Simulation summary

formula  space group  method  remark  result  measured
Zn2TiSi  P4/mmm  optB88-vdW  -  density of states within about 0.2 eV of the Fermi level 0.316 states/eV per atom; mean Fermi velocity 5.952 10⁵ m/s  -
LiBa2AgAs2  P-6m2  GGA-PBEsol  -  bulk modulus 46 GPa  -
Al3La  Pmmn  PET-OMat-S (machine-learned potential)  -  volume 22.2 Å³/atom  -
Li3PO4  P-43m  GGA-PBEsol  -  volume 15.4 Å³/atom  Li3PO4 (Pnma): volume 9.93 Å³/atom (diffraction)
SnRbSb  P3m1  GGA-PBEsol  doubtful: the gap is so narrow that the bands may be inverted  mean electron effective mass 0.25 m_e  -
ordered Sn0.75Si0.25O2  Cmmm  LDA  -  volume 10.7 Å³/atom  -
A15 IrNb3  -  r²SCAN+SOC  -  density of states within about 0.4 eV of the Fermi level 0.670 states/eV per atom  -
MgHg2Se2Te  Imm2  GGA-PBEsol  -  lowest optical phonon at the zone centre (negative if imaginary) 23.24 cm⁻¹  -